Simulation summary

## AuNCO in Cmcm, #63
r2SCAN+D3(BJ) results
minimum optical phonon frequency ω_min at the Γ point (imaginary modes negative): 23.68 cm-1

## ordered Al0.25In0.75P in P-43m, #215, -2% [111] uniaxial strain
rev-vdW-DF2 results
calculated minimum vertical band gap: 1.027 eV
measured: Al0.25In0.75P (alloy, P63mc): band gap 2.05 eV (nanostructure, 300 K, cathodoluminescence)

## YAu2Si2 in I4/mmm, on the lattice of YFe2Si2
HSEsol results
density of states within about 0.2 eV of the Fermi energy: 0.168 states/eV per atom

## WV2TaC4 in R3m
PET-OMat-S (machine-learned potential) results
G_VRH: 175.2 GPa
polycrystalline Young's modulus (Hill): 437.6 GPa
elastic constant C11: 522.0 GPa
elastic constant C12: 168.4 GPa
elastic constant C13: 187.0 GPa
elastic constant C33: 489.0 GPa

## Ti2Si5C7 in R3m, #160
DFT-HSE06 results
remark: without LO-TO splitting
highest phonon wavenumber at q = 0 (without LO–TO splitting): 922 cm-1

## LiHfRhGe in F-43m, #216
DFT-PBEsol results
CBM effective mass: 0.56 m_0

## InGa2AlP4 in P-4m2, -0.5% biaxial strain in the (001) plane
DFT-r2SCAN results
out-of-plane strain ε_⊥ for the (001) orientation: 0.460 %

## Ta4NiAl in I422, #97
EAM (force field) results
compression modulus: 151 GPa